First-principles data

1. pyroxene-type BiGaO3, uniaxial strain ε = +2.4% along [001]: PET-OMAD-S (machine-learned potential) E_strain 1.494 meV/atom, uniaxial normal stress (compression negative) 1.586 GPa
2. tetragonal TiGeO4 (space group #119): HSE06 (remark: without LO-TO splitting) maximum zone-center phonon frequency (no LO-TO splitting) 769 1/cm
3. rhombohedral Pt2Cu3 (space group #166): HSE06 (remark: without LO-TO splitting) maximum zone-center phonon frequency (no LO-TO splitting) 231 1/cm
4. SrMgCd2Zn2 (space group P-3m1): PET-OMAD-S (machine-learned potential) VRH shear modulus G 25.54 GPa, Hill Young's modulus EH 64.26 GPa, second-order elastic constant C11 95.91 GPa, second-order elastic constant C12 40.42 GPa, second-order elastic constant C13 20.05 GPa, second-order elastic constant C33 61.95 GPa
5. hexagonal W2N (space group #194), under biaxial strain of +0.8% in the (0001) plane: HSE06 volume per atom 12.1 Å^3/atom
6. Ti2PtS4Se2 (space group P3m1): r2SCAN+D3(BJ) E_f -1.15 eV/atom
7. Y2PtAg (space group Fm-3m): PET-OMAD-S (machine-learned potential) B0 98 GPa
8. monoclinic ZrSn3Se8 (space group #10): HSE06+D3(BJ) (remark: doubtful) calculated minimum vertical band gap 0.824 eV
9. orthorhombic ScGa2N3 (space group #44): PBEsol (remark: doubtful) hole eff. mass (directional harmonic avg.) 1.960 mₑ
10. rhombohedral FrKBr2 (space group #166): r2SCAN calculated energy gap 4.55 eV
11. chalcopyrite CuAlS2, +3% [001] uniaxial strain, lateral dimensions fixed: r2SCAN E_strain 6.246 meV/atom, uniaxial normal stress (compression negative) 3.582 GPa
12. rhombohedral YBiO3 (space group #148): HSE06 calculated minimum vertical band gap 3.884 eV [measured: YBiO3 (defective fluorite-type cubic, Fm-3m): smallest direct gap 3.6 eV (film, spectroscopic ellipsometry and optical transmission)]
13. tetragonal LuAu2Si2 (space group #139): PBEsol volume per atom 17.7 Å^3/atom
14. Ru3IrNi2 (space group P3m1): AM05 E_f 0.05 eV/atom
15. rhombohedral ordered Sn0.6Si0.3Ge0.1 (space group #160), uniaxial strain ε = -0.5% along [11-20]: HSE06 volume per atom 28.8 Å^3/atom
16. c-BN, sheared by +1.5% between the [110] and [001] axes: non-SCC DFTB (tight binding) (remark: without LO-TO splitting) maximum zone-center phonon frequency (no LO-TO splitting) 907 1/cm [measured: unstrained BN (zinc blende (cubic), F-43m): highest zone-centre phonon 1056 cm⁻¹ (Raman scattering)]